Calculated properties

When VNi2Ag (space group P4/mmm) is calculated with PBEsol, the theoretical bandgap is 0.00 eV. We ran HSE06 on SbAlF₆ (space group R3̄) and found that its theoretical bandgap is 6.02 eV. We ran r2SCAN on Na₂ZnO₂ (space group R3̄m) and found that its theoretical bandgap is 0.00 eV. We ran HSE06 on Ca4PCl5 (space group C2/m) and found that its theoretical bandgap is 2.90 eV. When Nb₄CP₂N (space group P3̄m1) is calculated with PBEsol, the theoretical bandgap is 0.00 eV. Experiment gives unstrained LaGaO3 (Pnma) a band gap of 4.4 eV. When orthorhombic LaGaO3 (space group Pnma) (-0.75% biaxial strain in the (001) plane) is calculated with optB86b-vdW, the theoretical bandgap is 3.72 eV. We ran AM05 on CdMg₃S₄ (space group Pmm2) and found that its theoretical bandgap is 2.62 eV. When Cs2PdC2 (space group P-3m1) is calculated with GW (G0W0 from HSE06), the theoretical bandgap is 2.94 eV.